[PBEsol] rhombohedral ordered Cd0.5Zn0.5Sn0.5Ge0.5O3 (R3, rhombohedral) (remark: doubtful: it relaxed to a cell whose proportions differ from the given one's by over 8%): volume = 11.7 Å³/atom
[PBEsol] monoclinic Cd4LaNaP4 (P2/m, monoclinic): volume = 22.3 Å³/atom
[PBE] tetragonal CrNbP2W2 (P4mm, tetragonal): volume = 14.6 Å³/atom
[SevenNet-l3i5 (machine-learned potential)] hexagonal C8Cs (P6/mmm, hexagonal): volume = 14.5 Å³/atom
[PET-OMAD-S (machine-learned potential)] ilmenite NaSbO3 (R-3): volume = 13.2 Å³/atom [measured: volume = 12.92 Å³/atom (diffraction)]
[PBE] rhombohedral AlO6Pr2Ti (R-3, rhombohedral): volume = 11.5 Å³/atom
[PBE] GaAlPSb (R3m): volume = 25.1 Å³/atom
[PET-OMAD-S (machine-learned potential)] rhombohedral HfN4Si2 (R3m, rhombohedral): volume = 10.0 Å³/atom
[SevenNet-0+D3(BJ) (machine-learned potential)] monoclinic HfNbO8SrTa (Cm, monoclinic): volume = 14.1 Å³/atom
[Stillinger-Weber (force field)] Cd4Se2TeS (Pm): volume = 28.4 Å³/atom
[PBE] rhombohedral ordered LiTa0.5Nb0.5O3 (R3, rhombohedral): volume = 11.5 Å³/atom
[MACE-MPA-0 (machine-learned potential)] hexagonal GdNi5 (P6/mmm, hexagonal): volume = 13.8 Å³/atom [measured: volume = 13.76 Å³/atom (diffraction)]
[MACE-MPA-0+D3(BJ) (machine-learned potential)] rhombohedral InO6Sc2Y (R3, rhombohedral): volume = 12.8 Å³/atom
[PBEsol] orthorhombic MoSi6W2 (C222, orthorhombic): volume = 13.3 Å³/atom
[PBE+D2] Li3NbTe4 (P-43m): volume = 32.7 Å³/atom
[r2SCAN] orthorhombic ordered InAs0.25P0.75 (Amm2, orthorhombic): volume = 26.4 Å³/atom